Simulation summary

Compound; Symmetry; Case; measured; Theory; Remark; Calculated E_gap [eV]
WAg2Co; Cmcm; -; -; HSE06; -; 0.0
CrAl; Fd-3m; -1.5% (110) biaxial strain; -; HSE06; -; 0.9
BaLuCuS3; Cmcm; -; -; HSE06; -; 2.1
AgAuPbO2; C2/c; -; -; r²SCAN; -; 1.1
AuNi2Sn3; P63/mmc; -; -; PBEsol; -; 0.0
CaLa2ZrO6; R3; on the lattice of CaY2ZrO6; -; r²SCAN; -; 5.0
Ca2V3O8; C2/m; +0.75% (001) biaxial strain; -; HISS; -; 3.8
Hf5Ti3W6; Pm; -; -; HSE06; -; 0.0
Cd2MgSSe2; P-3m1; -; -; HSE06; -; 1.3
Sc2Sb2Se3Te3; Pm; pressurized to 2 GPa; -; LAK; -; 0.4
Sn2Te3; R-3m; +1.5% (0001) biaxial strain; -; HSE06; -; 0.0
Y3IrAl3SnGe; P-6; +1.5% strain applied along the [11-20] axis; -; HSE06; -; 0.0
Ti2Ta2Se7Te; Pm; -; -; HSE06+D3(BJ); -; 0.0
SnSb2Te4; R-3m; +1.5% strain applied along the [1-100] axis; -; evGW0@r²SCAN; doubtful; 0.4
ScWNi; Imma; -; -; PBEsol+DMFT; -; 0.0
Cu4ZrSnSe6; Cm; same cell size and shape as Cu4ZrSnS6; -; HSE06; -; 0.0
AgAuS; Ima2; P1 configuration, 50% heteroatomic pairs; -; HSE06+D3; -; 1.0
Cr2AlC MAX phase; P63/mmc; -; band gap 0 eV (MAX phase, a metal, no gap); PBEsol+DMFT; -; 0.0
C2HgN2Se2; P2_1/c; -; -; RS-DDH+SOC; -; 3.8
Mg2AgBr5; Cmcm; -; -; LDA; -; 2.0
Sc2In2Al3N7; Cm; -1.6% uniaxial strain along [010]; -; HSE06; -; 3.0
BaYAgSe3; Cmcm; -; -; GW (G0W0@r²SCAN); -; 2.3
BaS; P63/mmc; -; BaS (Fm-3m): band gap 3.88 eV; LDA; -; 1.8
CaYLi2Sn2; P-3m1; -; -; HSE06; -; 0.0